Computed values

Q: What does PBEsol give for SiGeN₂O (space group Cc) (remark: doubtful)?
A: The hole conductivity effective mass (directional harmonic mean) is 4.954 mₑ.

Task: estimate the optB86b-vdW result for V_Bi× in Bi₂O₂Se (space group I4/mmm) (25-atom supercell) (remark: doubtful: the moment doesn't fit the electron count, so bands are partly filled on this k-mesh).
Answer: M_tot per cell 1.267 μB and highest spin magnetic moment among all atomic sites 0.130 μB

Q: What does PBEsol give for ordered ZnS₀.₅Se₀.₅ (space group P6₃mc)?
A: The atomic volume is 20.7 Å3/atom.

Q: What does PET-OMat-S (machine-learned potential) give for TaTiSi₄(110) surface (space group F222) (4.2 Å thick film)?
A: The surface formation energy is 1.75 J/m^2.

Q: What does r2SCAN give for ordered Ga₀.₆Al₀.₄Sb(112̄0) surface (space group R3m) (6.6 Å thick film) (remark: doubtful: it includes the strain energy of another functional's geometry)?
A: The surface formation energy is 0.62 J/m^2.

Q: What does PBE give for monoclinic HfO₂(001) surface (10.5 Å thick film) (remark: doubtful: the cells may differ in a second way, such as a distortion that only some of them made, so their differences needn't come from the stated change)?
A: The surface formation energy is 1.38 J/m^2.

Task: estimate the PBE result for Ag_Pb in tetragonal TiPbO₃ (space group P4mm) (doped with 25% silver) (remark: doubtful).
Answer: M_tot per cell 0.467 μB and highest spin magnetic moment among all atomic sites 0.059 μB

Q: What does LAK give for ZrSc3B2C4 (space group Amm2)?
A: The density of electronic states g(E) within roughly 0.4 eV on either side of the Fermi level is 0.282 states/eV per atom.

Q: What does PBE give for Zn₂SrAs₂(112̄0) surface (space group P3̄m1) (8.5 Å thick film)?
A: The average nearest-neighbour interatomic distance is 2.625 Å, the slab thickness between the outermost nuclei is 6.633 Å and the closest atom–atom distance is 2.480 Å.

Task: estimate the LDA result for As_Ge in TaGe₂ (space group P3₂12) (1 out of 18).
Answer: density of electronic states g(E) within roughly 0.4 eV on either side of the Fermi level 0.329 states/eV per atom

Task: estimate the r2SCAN result for In₃P₂Sb(010) surface (space group Imm2) (19.3 Å thick film).
Answer: VBM depth below vacuum 4.77 eV

Q: What does r2SCAN+SOC give for Sn_Bi in zinc-blende BiGa (1 out of 16)?
A: The density of electronic states g(E) within roughly 0.4 eV on either side of the Fermi level is 0.109 states/eV per atom.

Q: What does r2SCAN give for Au₂P₃ (space group C2/m)?
A: The E_form is -0.17 eV per atom.
When Au2P3 (C2/m) is measured, the formation enthalpy is -97.5 kJ/mol (one of two discordant reported values).

Q: What does PBE+rVV10L give for SnTiS₄(110) surface (space group Imma) (7.6 Å thick film) (remark: doubtful: it includes the strain energy of another functional's geometry)?
A: The surface formation energy is 0.41 J/m^2.

Q: What does PBE give for Ta_W in ordered W₀.₅Mo₀.₅O₃ (space group P4mm) (1 out of 4)?
A: The lattice parameter a is 5.352 Å, the lattice constant c is 4.067 Å, the average of the 5 shortest interatomic distances from the doping site is 1.948 Å and the change in cell volume per atom is 0.781 %.

Q: What does r2SCAN give for a free-standing 2D crystal of NiPS₃ (space group C2/m) (1L) (remark: not the ground state)?
A: The VBM depth below vacuum is 5.64 eV.
Experiment gives NiPS3 (C2/m) an ionisation energy of 6.2 eV (UV photoelectron spectroscopy).